Crystal & Symmetry & System & Functional & Remark & Result & measured \\
\hline
MoNi3Pd4 & P-4m2 & - & HSE & - & electronic density of states near the Fermi level (within about 0.4 eV) 0.583 states/eV per atom & - \\
Pd3Pt3Cu4 & P2/m & 1 + 1 superlattice & r2SCAN+D3(BJ)-ATM & - & E_form -0.05 eV atom⁻¹ & - \\
monoclinic PtRhCo8 & P21/m, No. 11 & 2:2 superlattice & MACE-MPA-0 (machine-learned potential) & - & E_form 0.00 eV atom⁻¹ & - \\
chalcopyrite MgSiP2 & I-42d & - & HSE & - & directionally averaged hole effective mass (harmonic mean) 0.356 m0 & - \\
TiNbAl2 & P4/mmm & 1 + 1 superlattice & r2SCAN+SOC & - & electronic density of states near the Fermi level (within about 0.4 eV) 0.631 states/eV per atom & - \\
tetragonal ZrRu2Ge2 & I4/mmm, No. 139 & - & HSE & - & electronic density of states near the Fermi level (within about 0.4 eV) 0.281 states/eV per atom & - \\
orthorhombic ZrPdPtSiGe & C222, No. 21 & 1:1 superlattice & LDA & - & electronic density of states near the Fermi level (within about 0.4 eV) 0.558 states/eV per atom & - \\
tetragonal zirconium(IV) oxide & - & - & GGA-PBEsol & - & bulk modulus B0 191 GPa & ZrO2 (phase not stated): bulk modulus = 212 GPa \\
trigonal YLuAg2Te4 & P-3m1, No. 164 & 1:1 superlattice & SCAN & - & conduction-band effective mass 0.55 m0 & - \\
orthorhombic LaPtGe2 & Cmcm, No. 63 & - & optB86b-vdW & doubtful: it includes the strain energy of another functional's geometry & E_form -0.96 eV atom⁻¹ & - \\
SnAu & P6/mmm & 3 + 3 superlattice & r2SCAN-L & - & volume per atom 23.6 Å³/atom & SnAu (P63/mmc): volume = 22.35 Å³/atom (diffraction) \\
orthorhombic CsKNbVN4 & Pmm2, No. 25 & 2:2 superlattice & SevenNet-0 (machine-learned potential) & - & E_form -0.79 eV atom⁻¹ & - \\